Task: estimate the PBE+D3(BJ) result for WMoS2Se2 in Pm (-4.5% biaxial strain in the (001) plane) (remark: without LO-TO splitting).
Answer: highest phonon wavenumber at q = 0 (without LO–TO splitting) 446 cm^-1

Task: estimate the DFT-PBE result for Li$_2$GeO$_3$ in Cmc2$_1$ (+1% (010) biaxial strain) (remark: without LO-TO splitting).
Answer: highest phonon wavenumber at q = 0 (without LO–TO splitting) 759 cm^-1

Q: What does DFT-PBEsol give for Hf$_2$N in P4$_2$/mnm (+3.6% (001) biaxial strain) (remark: without LO-TO splitting)?
A: The highest phonon wavenumber at q = 0 (without LO–TO splitting) is 553 cm^-1.

Task: estimate the PET-OMat-S (machine-learned potential) result for Co$_2$NiFe in I4/mmm (remark: without LO-TO splitting).
Answer: highest phonon wavenumber at q = 0 (without LO–TO splitting) 263 cm^-1

Task: estimate the rigid-ion Morse (force field) result for Ba2SrTi3O9 in Cmmm (remark: without LO-TO splitting).
Answer: highest phonon wavenumber at q = 0 (without LO–TO splitting) 694 cm^-1

Task: estimate the GFN1-xTB (tight binding) result for 2H-WSSe ([1$\bar{1}$00], [11$\bar{2}$0] shear strain component = +3%) (remark: without LO-TO splitting).
Answer: highest phonon wavenumber at q = 0 (without LO–TO splitting) 420 cm^-1
Measurements on WSSe (P3m1) find a highest zone-centre phonon of 422 cm⁻¹ (film, 1 layer, 10 K, Raman).

Q: What does MACE-MPA-0 (machine-learned potential) give for Ni$_2$InBi in Immm (remark: without LO-TO splitting)?
A: The highest phonon wavenumber at q = 0 (without LO–TO splitting) is 159 cm^-1.

Task: estimate the PET-OMat-S (machine-learned potential) result for a two-dimensional structure of BAs (remark: without LO-TO splitting).
Answer: highest phonon wavenumber at q = 0 (without LO–TO splitting) 809 cm^-1

Q: What does CHGNet 0.3.0 (machine-learned potential) give for BaSb$_2$O$_6$ in P$\bar{3}$1m (+2.4% (0001) biaxial strain) (remark: without LO-TO splitting)?
A: The highest phonon wavenumber at q = 0 (without LO–TO splitting) is 566 cm^-1.

Task: estimate the MACE-MPA-0 (machine-learned potential) result for ZnHgSSe in R3m (on the lattice of CdHgSSe) (remark: without LO-TO splitting).
Answer: highest phonon wavenumber at q = 0 (without LO–TO splitting) 225 cm^-1

Q: What does DFT-PBEsol give for Ti$_4$C$_3$N in Pm$\bar{3}$m (+1.5% [001] uniaxial strain) (remark: without LO-TO splitting)?
A: The highest phonon wavenumber at q = 0 (without LO–TO splitting) is 610 cm^-1.

Task: estimate the DFT-PBEsol result for Na$_2$ZrMoO$_6$ in R3 (remark: without LO-TO splitting).
Answer: highest phonon wavenumber at q = 0 (without LO–TO splitting) 883 cm^-1

Q: What does optB86b-vdW give for cubic LaAlO$_3$ in Pm$\bar{3}$m (+2% biaxial strain parallel to (001), zero out-of-plane strain) (remark: without LO-TO splitting)?
A: The highest phonon wavenumber at q = 0 (without LO–TO splitting) is 661 cm^-1.

Task: estimate the PET-OMat-S (machine-learned potential) result for wurtzite InAs in P6$_3$mc (+1% (11$\bar{2}$0) biaxial strain) (remark: without LO-TO splitting).
Answer: highest phonon wavenumber at q = 0 (without LO–TO splitting) 196 cm^-1
Measurements on InAs (P63mc) find a highest zone-centre phonon of 217.2 cm⁻¹ (nanostructure, 78 K, Raman scattering).

Q: What does DFT-PBEsol give for ScYO$_3$ in P3m1 (P = 10 GPa) (remark: without LO-TO splitting)?
A: The highest phonon wavenumber at q = 0 (without LO–TO splitting) is 584 cm^-1.

Task: estimate the PET-OMAD-S (machine-learned potential) result for In$_4$GaAlN$_6$ in Cm (remark: without LO-TO splitting).
Answer: highest phonon wavenumber at q = 0 (without LO–TO splitting) 648 cm^-1

Q: What does PET-OMat-S (machine-learned potential) give for RuRhCo in Imm2 (remark: without LO-TO splitting)?
A: The highest phonon wavenumber at q = 0 (without LO–TO splitting) is 226 cm^-1.

Task: estimate the DFT-PBEsol result for GaAlN$_2$ in R$\bar{3}$m (-1% (0001) biaxial strain) (remark: without LO-TO splitting).
Answer: highest phonon wavenumber at q = 0 (without LO–TO splitting) 697 cm^-1

Q: What does DFT-PBE give for a two-dimensional structure of TaSe$_2$ (in-plane uniaxial ε = +2%, ⊥ shortest lattice translation) (remark: without LO-TO splitting)?
A: The highest phonon wavenumber at q = 0 (without LO–TO splitting) is 250 cm^-1.

Task: estimate the DFT-PBE result for MoSi2-type TaNi$_2$ (remark: without LO-TO splitting).
Answer: highest phonon wavenumber at q = 0 (without LO–TO splitting) 249 cm^-1

Q: What does DFT-PBEsol give for MgZn in Pm$\bar{3}$m (P = 7.5 GPa) (remark: without LO-TO splitting)?
A: The highest phonon wavenumber at q = 0 (without LO–TO splitting) is 253 cm^-1.

Task: estimate the DFT (LDA) result for Al$_3$In in Pm$\bar{3}$m (-0.75% (111) biaxial strain) (remark: without LO-TO splitting).
Answer: highest phonon wavenumber at q = 0 (without LO–TO splitting) 256 cm^-1

Task: estimate the DFT (LDA) result for MgInGe in F-43m (remark: without LO-TO splitting).
Answer: highest phonon wavenumber at q = 0 (without LO–TO splitting) 181 cm^-1

Task: estimate the PET-OMAD-S (machine-learned potential) result for AlWCAs in P3m1 (remark: without LO-TO splitting).
Answer: highest phonon wavenumber at q = 0 (without LO–TO splitting) 592 cm^-1